Calculated properties

According to revTPSS, IrPt2 (space group Immm, #71) (under biaxial strain of +2% in the (001) plane) (remark: doubtful: the average over energy may be far from the value at the Fermi level itself, and can even change the other way) has a density of states within about 0.2 eV of the Fermi level of 1.720 states/eV per atom. According to PET-OMAD-S (machine-learned potential), As3Sb (space group Pm, #6) has a volume of 23.1 Å³ per atom. At the PBEsol level, Sc4YInN6 (space group C2/m, #12) shows a hole mass (harmonic mean over directions) of 0.464 m_e. According to r2SCAN, TiZn2 (space group Fd-3m, #227) has a bulk modulus of 119 GPa. According to optB88-vdW, Zn2AsBr (space group R3m, #160) (shear strain of +1.5% between the [0001] and [1-100] directions) (remark: without LO-TO splitting) has a highest zone-center phonon of 265 cm⁻¹. According to PBEsol, ordered GaP0.5As0.5 (space group P3m1, #156) (-3% biaxial strain in (10-10), no Poisson relaxation) has a mean distance to the nearest neighbour of 2.329 Å, a shortest distance from Ga to its first shell of neighbours of 2.308 Å and a longest distance from Ga to its first shell of neighbours of 2.393 Å. At the PBE level, ordered Sn0.125Si0.375Ge0.5 (space group Amm2, #38) (under biaxial strain of -1% in the (010) plane) shows a lattice constant a of 4.023 Å, a lattice constant b of 8.187 Å, a lattice constant c of 11.40 Å, a density of 4.364 g/cm³, a mean distance to the nearest neighbour of 2.443 Å and a shortest distance from Ge to its first shell of neighbours of 2.398 Å. At the r2SCAN level, WMo2 (space group P-3m1) (+2.4% biaxial strain in the (0001) plane) (remark: without LO-TO splitting) shows a highest zone-center phonon of 221 cm⁻¹. At the PBE level, Au3Sn2Cu2Al2 (space group P3m1) shows a density of states within about 0.2 eV of the Fermi level of 0.318 states/eV per atom. In experiments on unstrained Cu2O (Pn-3m), the band gap is 2.1 eV (298 K). At the GW (G₀W₀@PBE) level, Cu2O (space group Pn-3m, #224) (under uniaxial strain of -1.5% in the [111] direction) shows a calculated smallest direct gap of 1.237 eV. At the PBEsol level, ordered Sn0.2Si0.8C (space group I-4, #82) (pressure: 12 GPa) shows a lattice constant a of 6.956 Å, a lattice constant c of 4.416 Å, a density of 4.525 g/cm³, a mean distance to the nearest neighbour of 1.881 Å, a shortest distance from Si to its first shell of neighbours of 1.852 Å and a longest distance from Si to its first shell of neighbours of 1.882 Å. Experiment gives W0.5Mo0.5Se2 (monolayer, P63/mmc) an optical gap of 1.57 eV (monolayer, 300 K, photoluminescence). At the HSE06@PBE level, ordered W0.5Mo0.5Se2 (space group Pmma, #51) (under biaxial strain of +3% in the (100) plane) shows a calculated band gap of 1.14 eV.